When L12 Ni3Mn (space group #221) ((001)-plane biaxial strain: -0.8%) is calculated with MACE-MPA-0 (machine-learned potential), the average volume per atom is 11 A^3/atom. As measured, unstrained Ni3Mn (Pm-3m) has a volume of 11.60 Å³/atom (diffraction).
When Mg3Cd4Se2Te5 (space group #160) is calculated with PET-MAD-S 1.6+D3(BJ) (machine-learned potential), the elastic stiffness c44 is 12.12 GPa, the polycrystalline Poisson's ratio ν (Hill average) is 0.350, the longitudinal wave speed c_L in a polycrystal is 3.494 km s⁻¹, the transverse acoustic velocity v_T in polycrystalline form is 1.680 km s⁻¹ and the Debye temperature derived from elastic moduli is 177.3 K.
When SnBa6S8 (space group #225) is calculated with r2SCAN meta-GGA (remark: without LO-TO splitting), the maximum zone-center phonon frequency (no LO-TO splitting) is 244 cm-1.
When La2O (space group P4/mmm) is calculated with GGA-PBEsol, the phonon-limited basal-plane resistivity at 300 K is 33.13 μΩ-cm, the phonon-induced electrical resistivity in the c direction at 300 K is 30.45 μΩ-cm, the λ_e-ph is 0.903 and the conduction-electron mean free path at 300 K is 3.124 nm.
When InAlN2 (space group #115) is calculated with SOGGA11 (remark: without LO-TO splitting), the maximum zone-center phonon frequency (no LO-TO splitting) is 622 cm-1.
When In4Ga2P3As3 (space group Pmm2) (on the lattice of In4Ga2P3Sb3) is calculated with r2SCAN meta-GGA, the nearest-neighbor distance averaged over all atoms is 2.609 Å and the average distance from the As site to its 4 nearest neighbors is 2.667 Å.
We ran PET-MAD-S 1.6 (machine-learned potential) on Pb4SSe2Te (space group #123) (remark: without LO-TO splitting) and found that its maximum zone-center phonon frequency (no LO-TO splitting) is 184 cm-1.
We ran r2SCAN meta-GGA on cubic diamond (carbon) ((110)-plane biaxial strain: +3%) and found that its calculated bandgap energy is 4.0 eV. In the lab, unstrained C (diamond II, Fd-3m) shows a band gap of 5.47 eV.